First-principles data

## WMoSe2Te2 (space group P-6m2)
PBE+D3(BJ) results
lattice constant a: 3.388 Å
lattice constant c: 13.21 Å
density: 8.766 g/cm³
mean distance to the nearest neighbour: 2.630 Å
shortest distance from W to its first shell of neighbours: 2.709 Å
longest distance from W to its first shell of neighbours: 2.709 Å

## Ti2CGe MAX phase (space group P63/mmc)
r2SCAN results
lattice constant a: 3.088 Å
lattice constant c: 12.91 Å
density: 5.620 g/cm³
mean distance to the nearest neighbour: 2.277 Å
shortest distance from C to its first shell of neighbours: 2.124 Å
longest distance from C to its first shell of neighbours: 2.124 Å
expt.: a = 3.078 Å (powder), density 5.68 g/cm³ (theoretical density from lattice parameters)

## MgNi2AgGe2 (space group Pmn21)
PBE results
lattice constant a: 4.048 Å
lattice constant b: 6.637 Å
lattice constant c: 6.852 Å
density: 7.123 g/cm³
mean distance to the nearest neighbour: 2.514 Å
shortest distance from Ag to its first shell of neighbours: 2.766 Å

## MoSiC2 (space group R3m)
PBE results
lattice constant a: 3.112 Å
lattice constant c: 16.77 Å
density: 5.243 g/cm³
mean distance to the nearest neighbour: 1.937 Å

## ZrTi5 (space group P-6m2), under an applied pressure of 10 GPa
PBEsol results
lattice constant a: 2.865 Å
lattice constant c: 13.78 Å
density: 5.604 g/cm³
mean distance to the nearest neighbour: 2.769 Å
shortest distance from Zr to its first shell of neighbours: 2.865 Å
longest distance from Zr to its first shell of neighbours: 2.979 Å

## L10 TiGa (space group P4/mmm)
PBE results
lattice constant a: 2.816 Å
lattice constant c: 3.976 Å
density: 6.191 g/cm³
mean distance to the nearest neighbour: 2.814 Å

## Tb4Mn3C6 (space group R-3m)
PBE results
lattice constant a: 5.335 Å
lattice constant c: 21.90 Å

## MgCu2SnTe4 (space group I-4), ε_[001] = -0.5%, uniaxial
PBEsol results
lattice constant a: 6.173 Å
lattice constant c: 12.26 Å
density: 5.548 g/cm³
mean distance to the nearest neighbour: 2.607 Å
shortest distance from Sn to its first shell of neighbours: 2.809 Å
longest distance from Sn to its first shell of neighbours: 2.809 Å